Computed values

[BEEF-vdW] Mn-Ir-Sn compound MnIrSn (No. 216) (remark: in its own antiferromagnetic order): net magnetic moment = 0.00 μB/atom
[PBE] Ni2Mo3O8 (nickel molybdenum oxide) (No. 186) (remark: in its own antiferromagnetic order): net magnetic moment = 0.00 μB/atom
[optB86b-vdW] GdB6 (gadolinium boride) (No. 221) (remark: in its own antiferromagnetic order): net magnetic moment = 0.00 μB/atom
[HSE06] hexagonal CrH (P63/mmc) (remark: in its own antiferromagnetic order): net magnetic moment = 0.00 μB/atom
[revPBE] O'3-NaNiO2 (remark: in its own antiferromagnetic order): net magnetic moment = 0.00 μB/atom
[RPBE] Ba2YCu3O7 (Pmmm): net magnetic moment = 0.00 μB/atom
[RPBE] Y2Fe14B (yttrium iron boride) (No. 136): net magnetic moment = 1.86 μB/atom; vs observed: saturation moment per atom = 1.85 μB (tetragonal, 4.2 K)
[rVV10] cubic Gd2O3: net magnetic moment = 0.00 μB/atom
[revPBE] Fe3Al2Si4 (Cmcm): net magnetic moment = 0.00 μB/atom
[LDA] MgZn2-type ScFe2: net magnetic moment = 0.62 μB/atom; vs observed: net moment = 0.967 μB/atom (at 4.2 K, by magnetometry)
[HSE06] UO2 (Fm-3m) (remark: in its own antiferromagnetic order): net magnetic moment = 0.00 μB/atom
[rVV10] MnI2 (P-3m1) (remark: in its own antiferromagnetic order): net magnetic moment = 0.00 μB/atom
[SCAN] braunite (Mn7SiO12): net magnetic moment = 1.45 μB/atom
[r2SCAN] FeB-type TiB: net magnetic moment = 0.00 μB/atom
[r2SCAN0] LiCa3OsO6 (lithium calcium osmium oxide) (No. 167) (remark: in its own antiferromagnetic order): net magnetic moment = 0.00 μB/atom
[HSE06] Ta-Ni compound TaNi3 (No. 11): net magnetic moment = 0.00 μB/atom